DFT results

With r2SCAN-L, we obtain for TaZr3C4 (space group No. 221) (at the lattice parameters of TaTi3C4) a theoretical electronic band gap of 0.00 eV.

Calculations on OsPt5 (space group No. 65) with SOGGA11 yield a theoretical electronic band gap of 0.00 eV.

Calculations on GaAl2P2As (space group P3m1) (at 1.5 GPa) with evGW@r2SCAN yield a theoretical electronic band gap of 2.23 eV.

With GGA-PBEsol, we obtain for Cd3MgS3Te (space group No. 160) a theoretical electronic band gap of 1.02 eV.

Calculations on AgSbS (space group No. 12) (pressurized to 3 GPa) with HSE (remark: doubtful: this method may have relaxed the cell to another structure than the given one) yield a theoretical electronic band gap of 0.63 eV.

With HSE, we obtain for ScCdPd4 (space group No. 216) a theoretical electronic band gap of 0.00 eV.

Calculations on TlNO3 (thallous nitrate) (space group No. 160) with GGA-PBEsol yield a theoretical electronic band gap of 2.98 eV.

With HSE, we obtain for orthorhombic perovskite yttrium indate (+3% (001) biaxial strain, out-of-plane dimension fixed) a theoretical electronic band gap of 3.86 eV. Measurements on unstrained YInO3 (P63cm) find a band gap of 3.8 eV (powder, diffuse reflectance edge).

Calculations on InZn (space group No. 141) (at the lattice parameters of InSn) with r²SCAN yield a theoretical electronic band gap of 0.00 eV.

With HSE, we obtain for cubic antiperovskite Sr3GeO (space group No. 221) a theoretical electronic band gap of 0.29 eV.

Calculations on InFeF6 (space group P-1) (-1% uniaxial strain along [11-20]) with HSE yield a theoretical electronic band gap of 5.11 eV.

Calculations on TiMoGeSi3 (space group No. 5) with HSE yield a theoretical electronic band gap of 0.00 eV.

With GLLB-SC, we obtain for ZrRhSb (space group No. 216) ((110) biaxial strain, ε = +1.5%) a theoretical electronic band gap of 1.25 eV.

With r²SCAN, we obtain for MgGaAlS2Te2 (space group P1) a theoretical electronic band gap of 2.33 eV.

With GW (G0W0@HSE06), we obtain for Ba2MgP2 (space group No. 36) a theoretical electronic band gap of 1.75 eV.

With HSE, we obtain for reidite (zirconium orthosilicate) a theoretical electronic band gap of 5.98 eV. In experiments on ZrSiO4 (body-centred tetragonal, I41/amd), the band gap is 6.5 eV (approximate).